{"compound": "SrPdIn2", "space_group": "Cmcm", "method": "r2SCAN", "a-axis plasma energy [eV]": 4.2, "plasma frequency along the b axis [eV]": 3.8, "Drude plasma energy ħω_p in the c direction [eV]": 5.0}
{"compound": "Ti2InC MAX phase", "method": "r2SCAN", "plasma frequency [eV]": 3.6, "⟨v_F²⟩^(1/2) [×10⁶ m/s]": 0.52, "N(E_F) for both spins [per eV per atom]": 0.28, "electron–phonon coupling constant λ": 0.13, "transport EPC parameter": 0.16, "energy below which phonons contribute 50% of the transport coupling constant λ_tr [meV]": 31}
{"compound": "Sc4GeSe3", "space_group": "I4/mmm", "method": "r2SCAN", "plasma frequency [eV]": 4.2, "⟨v_F²⟩^(1/2) [×10⁶ m/s]": 0.58, "logarithmic average phonon frequency ω_log [meV]": 20, "ħω̄_2 [meV]": 22, "λ⟨ω²⟩ [meV²]": 150, "energy below which phonons contribute 50% of the EPC constant λ [meV]": 22}
{"compound": "SrMgPd", "space_group": "Pnma", "method": "r2SCAN", "plasma frequency [eV]": 4.0, "⟨v_F²⟩^(1/2) [×10⁶ m/s]": 0.62, "logarithmic average phonon frequency ω_log [meV]": 12, "ħω̄_2 [meV]": 16, "λ⟨ω²⟩ [meV²]": 51, "energy below which phonons contribute 50% of the EPC constant λ [meV]": 11}
{"compound": "Ta3W", "space_group": "Immm", "method": "r2SCAN", "a-axis plasma energy [eV]": 7.9, "plasma frequency along the b axis [eV]": 6.8, "Drude plasma energy ħω_p in the c direction [eV]": 5.7}
{"compound": "DyZn5", "space_group": "P6/mmm", "method": "r2SCAN", "plasma frequency [eV]": 5.3, "⟨v_F²⟩^(1/2) [×10⁶ m/s]": 0.79, "N(E_F) for both spins [per eV per atom]": 0.29, "electron–phonon coupling constant λ": 0.43, "transport EPC parameter": 0.43, "energy below which phonons contribute 50% of the transport coupling constant λ_tr [meV]": 11}
{"compound": "rocksalt LaTe", "space_group": "Fm-3m", "method": "r2SCAN", "plasma frequency [eV]": 4.9, "⟨v_F²⟩^(1/2) [×10⁶ m/s]": 0.66, "N(E_F) for both spins [per eV per atom]": 0.74, "electron–phonon coupling constant λ": 0.48, "transport EPC parameter": 0.63, "energy below which phonons contribute 50% of the transport coupling constant λ_tr [meV]": 8.3}
{"compound": "Nb2AuSn", "space_group": "I4/mmm", "method": "PBEsol+SOC", "plasma frequency [eV]": 4.4, "⟨v_F²⟩^(1/2) [×10⁶ m/s]": 0.61, "N(E_F) for both spins [per eV per atom]": 0.36, "electron–phonon coupling constant λ": 0.25, "transport EPC parameter": 0.25, "energy below which phonons contribute 50% of the transport coupling constant λ_tr [meV]": 16}
{"compound": "Y3Co3Si7", "space_group": "Amm2", "method": "r2SCAN", "a-axis plasma energy [eV]": 3.9, "plasma frequency along the b axis [eV]": 4.1, "Drude plasma energy ħω_p in the c direction [eV]": 2.1}
{"compound": "LaIr2Si2", "space_group": "P4/nmm", "method": "PBEsol+SOC", "a-axis plasma energy [eV]": 4.3, "Drude plasma energy ħω_p in the c direction [eV]": 1.7}
{"compound": "Zr7P4", "space_group": "C2/m", "method": "PBEsol", "plasma frequency [eV]": 2.0, "⟨v_F²⟩^(1/2) [×10⁶ m/s]": 0.22, "N(E_F) for both spins [per eV per atom]": 0.59, "electron–phonon coupling constant λ": 0.38, "transport EPC parameter": 0.39, "energy below which phonons contribute 50% of the transport coupling constant λ_tr [meV]": 19}
{"compound": "Sc2MgIr4In", "space_group": "P4/mmm", "method": "r2SCAN", "plasma frequency [eV]": 5.3, "⟨v_F²⟩^(1/2) [×10⁶ m/s]": 0.74, "N(E_F) for both spins [per eV per atom]": 0.32, "electron–phonon coupling constant λ": 0.14, "transport EPC parameter": 0.14, "energy below which phonons contribute 50% of the transport coupling constant λ_tr [meV]": 14}
{"compound": "NiAs-type RhTe", "method": "r2SCAN", "a-axis plasma energy [eV]": 5.2, "Drude plasma energy ħω_p in the c direction [eV]": 6.7}
{"compound": "D022 NbPd3", "space_group": "I4/mmm", "method": "r2SCAN", "a-axis plasma energy [eV]": 4.9, "Drude plasma energy ħω_p in the c direction [eV]": 3.6}
{"compound": "La3Pd4Si4", "space_group": "Immm", "method": "r2SCAN", "plasma frequency [eV]": 3.5, "⟨v_F²⟩^(1/2) [×10⁶ m/s]": 0.37, "N(E_F) for both spins [per eV per atom]": 0.71, "electron–phonon coupling constant λ": 0.73, "transport EPC parameter": 0.77, "energy below which phonons contribute 50% of the transport coupling constant λ_tr [meV]": 12, "observed": "electron–phonon coupling constant = 0.52 (polycrystal, by McMillan's formula, McMillan formula with mu* = 0.13)"}
{"compound": "NdPd2Si", "space_group": "Pnma", "method": "r2SCAN", "a-axis plasma energy [eV]": 2.6, "plasma frequency along the b axis [eV]": 2.6, "Drude plasma energy ħω_p in the c direction [eV]": 1.7}
{"compound": "half-Heusler MgNiBi", "method": "PBEsol+SOC", "plasma frequency [eV]": 5.0, "⟨v_F²⟩^(1/2) [×10⁶ m/s]": 0.63, "logarithmic average phonon frequency ω_log [meV]": 14, "ħω̄_2 [meV]": 17, "λ⟨ω²⟩ [meV²]": 76, "energy below which phonons contribute 50% of the EPC constant λ [meV]": 17}
{"compound": "Sc4HfN4", "space_group": "R-3m", "method": "PBEsol+SOC", "plasma frequency [eV]": 3.8, "⟨v_F²⟩^(1/2) [×10⁶ m/s]": 0.44, "N(E_F) for both spins [per eV per atom]": 0.35, "electron–phonon coupling constant λ": 0.34, "transport EPC parameter": 0.37, "energy below which phonons contribute 50% of the transport coupling constant λ_tr [meV]": 40}
{"compound": "BaSr2Al2Sn2", "space_group": "Immm", "method": "PBEsol+SOC", "plasma frequency [eV]": 2.2, "⟨v_F²⟩^(1/2) [×10⁶ m/s]": 0.45, "logarithmic average phonon frequency ω_log [meV]": 13, "ħω̄_2 [meV]": 16, "λ⟨ω²⟩ [meV²]": 67, "energy below which phonons contribute 50% of the EPC constant λ [meV]": 13}
{"compound": "Sb2AsTe", "space_group": "R-3m", "method": "PBEsol+SOC", "a-axis plasma energy [eV]": 9.0, "Drude plasma energy ħω_p in the c direction [eV]": 9.0}
{"compound": "La4Rh7Bi6", "space_group": "Im-3m", "method": "r2SCAN", "plasma frequency [eV]": 2.5, "⟨v_F²⟩^(1/2) [×10⁶ m/s]": 0.31, "logarithmic average phonon frequency ω_log [meV]": 9.1, "ħω̄_2 [meV]": 11, "λ⟨ω²⟩ [meV²]": 60, "energy below which phonons contribute 50% of the EPC constant λ [meV]": 8.5}
{"compound": "MnSn", "space_group": "P6/mmm", "method": "PBEsol", "Drude plasma frequency for carriers of each spin separately [eV]": 1.7, "density of states at the Fermi level per spin [per eV per atom]": 0.47, "electron-phonon coupling strength for carriers of either spin": 0.50, "transport EPC parameter in each spin channel": 0.45}
{"compound": "Y6In3O2", "space_group": "I4/mmm", "method": "r2SCAN", "plasma frequency [eV]": 1.9, "⟨v_F²⟩^(1/2) [×10⁶ m/s]": 0.29, "logarithmic average phonon frequency ω_log [meV]": 12, "ħω̄_2 [meV]": 18, "λ⟨ω²⟩ [meV²]": 73, "energy below which phonons contribute 50% of the EPC constant λ [meV]": 12}
{"compound": "HfCuGe", "space_group": "I4/mmm", "method": "PBEsol+SOC", "a-axis plasma energy [eV]": 4.4, "Drude plasma energy ħω_p in the c direction [eV]": 3.8}
{"compound": "AlTi4N3 MAX phase", "method": "r2SCAN", "a-axis plasma energy [eV]": 1.6, "Drude plasma energy ħω_p in the c direction [eV]": 1.7}
{"compound": "ScNi4As2", "space_group": "P42/mnm", "method": "r2SCAN", "plasma frequency [eV]": 2.9, "⟨v_F²⟩^(1/2) [×10⁶ m/s]": 0.29, "N(E_F) for both spins [per eV per atom]": 0.52, "electron–phonon coupling constant λ": 0.26, "transport EPC parameter": 0.26, "energy below which phonons contribute 50% of the transport coupling constant λ_tr [meV]": 18}
{"compound": "Sc3Zn3N", "space_group": "Fd-3m", "method": "r2SCAN", "plasma frequency [eV]": 1.6, "⟨v_F²⟩^(1/2) [×10⁶ m/s]": 0.20, "N(E_F) for both spins [per eV per atom]": 0.41, "electron–phonon coupling constant λ": 0.27, "transport EPC parameter": 0.29, "energy below which phonons contribute 50% of the transport coupling constant λ_tr [meV]": 24}
{"compound": "Ta2C", "space_group": "Pnnm", "method": "r2SCAN", "a-axis plasma energy [eV]": 3.4, "plasma frequency along the b axis [eV]": 3.4, "Drude plasma energy ħω_p in the c direction [eV]": 3.2}
{"compound": "Ti3GeO", "space_group": "Cmcm", "method": "r2SCAN", "plasma frequency [eV]": 2.9, "⟨v_F²⟩^(1/2) [×10⁶ m/s]": 0.30, "logarithmic average phonon frequency ω_log [meV]": 26, "ħω̄_2 [meV]": 33, "λ⟨ω²⟩ [meV²]": 480, "energy below which phonons contribute 50% of the EPC constant λ [meV]": 28}
{"compound": "La3Ga4Cl", "space_group": "I4/mcm", "method": "r2SCAN", "plasma frequency [eV]": 2.6, "⟨v_F²⟩^(1/2) [×10⁶ m/s]": 0.44, "logarithmic average phonon frequency ω_log [meV]": 14, "ħω̄_2 [meV]": 15, "λ⟨ω²⟩ [meV²]": 71, "energy below which phonons contribute 50% of the EPC constant λ [meV]": 13}
{"compound": "alpha-Ti", "space_group": "P63/mmc", "method": "r2SCAN", "plasma frequency [eV]": 3.9, "⟨v_F²⟩^(1/2) [×10⁶ m/s]": 0.36, "logarithmic average phonon frequency ω_log [meV]": 17, "ħω̄_2 [meV]": 20, "λ⟨ω²⟩ [meV²]": 230, "energy below which phonons contribute 50% of the EPC constant λ [meV]": 17, "observed": "plasma energy = 2.52 eV (Drude fit by eye to infrared optical constants)"}
{"compound": "La3Ru", "space_group": "Pnma", "method": "r2SCAN", "plasma frequency [eV]": 1.8, "⟨v_F²⟩^(1/2) [×10⁶ m/s]": 0.19, "N(E_F) for both spins [per eV per atom]": 1.04, "electron–phonon coupling constant λ": 1.17, "transport EPC parameter": 1.14, "energy below which phonons contribute 50% of the transport coupling constant λ_tr [meV]": 6.5}